Calculated properties

We ran HSE06 on bismuth substituting for germanium (site 3 of 3) in Ge3Si13 (space group Pmm2, #25) (16.7% Bi doping) and found that its theoretical largest energy gap near the Fermi level is 0.639 eV and its theoretical highest occupied to lowest unoccupied eigenvalue gap is 0.000 eV.
We ran r2SCANh on silver arsenate (Ag3AsO4) (space group P-1, #2) and found that its theoretical largest energy gap near the Fermi level is 1.101 eV and its theoretical highest occupied to lowest unoccupied eigenvalue gap is 1.101 eV. In experiments on Ag3AsO4 (P-43n), the band gap is 1.6 eV (powder).
When a neutral F interstitial in ScNiF5 (space group C2/c) (28-atom cell) is calculated with HSE03 (remark: not the ground state; doubtful), the theoretical largest energy gap near the Fermi level is 2.878 eV.
We ran HSE06 on neutral antisite hafnium on the magnesium sublattice in Hf2MgO5 (space group Cmc21, #36) (cell size N_atoms = 32) and found that its theoretical largest energy gap near the Fermi level is 4.450 eV and its theoretical highest occupied to lowest unoccupied eigenvalue gap is 1.496 eV.
We ran DSH on magnesium substituting for barium in TaLaBa2O6 (space group R-3, #148) (12.5% Mg doping) and found that its theoretical largest energy gap near the Fermi level is 6.313 eV and its theoretical highest occupied to lowest unoccupied eigenvalue gap is 6.313 eV.
We ran HSE06+SOC on pyrite-type magnesium peroxide and found that its theoretical largest energy gap near the Fermi level is 6.347 eV and its theoretical highest occupied to lowest unoccupied eigenvalue gap is 6.347 eV. In experiments on MgO2 (Pa-3), the optical gap is 4.41 eV (nanostructure, UV-Vis absorption).
When titanium substituting for yttrium in InSc2YN4 (space group C2/m, #12) (1 out of 4) is calculated with PBEsol, the theoretical largest energy gap near the Fermi level is 0.622 eV and the theoretical highest occupied to lowest unoccupied eigenvalue gap is 0.000 eV.
We ran HSE06 on arsenic substituting for phosphorus in ZnRbP (space group P63/mmc, #194) (1 out of 18) and found that its theoretical largest energy gap near the Fermi level is 1.454 eV and its theoretical highest occupied to lowest unoccupied eigenvalue gap is 1.454 eV.
We ran HISS on iron substituting for indium (site 3 of 5) in In8PAs7 (space group Amm2, #38) (1 out of 16) and found that its theoretical largest energy gap near the Fermi level is 0.945 eV, its theoretical highest occupied to lowest unoccupied eigenvalue gap is 0.945 eV, its net spin magnetic moment per cell is 5 μB and its highest spin moment of any atom is 3.897 μB.
When sulfur substituting for tellurium (site 1 of 3) in a sheet of MoWSeTe3 (1 out of 18) is calculated with WC, the theoretical largest energy gap near the Fermi level is 1.114 eV and the theoretical highest occupied to lowest unoccupied eigenvalue gap is 1.114 eV.
When Sn2Ge2STe3 (space group Pm, #6) is calculated with SOGGA, the theoretical largest energy gap near the Fermi level is 0.398 eV and the theoretical highest occupied to lowest unoccupied eigenvalue gap is 0.398 eV.
We ran HSE06 on sulfur substituting for selenium (3-fold site) in a sheet of Bi2Se2Te (7.14% S doping) and found that its theoretical largest energy gap near the Fermi level is 1.401 eV and its theoretical highest occupied to lowest unoccupied eigenvalue gap is 1.401 eV.
We ran HSE06 on arsenic substituting for bismuth (site 2 of 3) in Bi4Mg2SrBa (space group I4mm, #107) (1 out of 20) (remark: doubtful: the k-points may have missed a band edge, or a crossing of bands) and found that its theoretical largest energy gap near the Fermi level is 0.207 eV and its theoretical highest occupied to lowest unoccupied eigenvalue gap is 0.207 eV.
When neutral antisite zinc on the mercury sublattice in Zn3HgSTe3 (space group Amm2, #38) (cell size N_atoms = 32) is calculated with LDA, the theoretical largest energy gap near the Fermi level is 0.306 eV and the theoretical highest occupied to lowest unoccupied eigenvalue gap is 0.306 eV.
When Ba substituting for Ca in CaWO4 (space group C2/c) (1 in 4) is calculated with HSE06, the theoretical largest energy gap near the Fermi level is 5.949 eV and the theoretical highest occupied to lowest unoccupied eigenvalue gap is 5.949 eV.
We ran r2SCAN on germanium substituting for bismuth in BiSrBaSbO6 (space group R3, #146) (1 out of 4) and found that its theoretical largest energy gap near the Fermi level is 0.585 eV and its theoretical highest occupied to lowest unoccupied eigenvalue gap is 0.321 eV.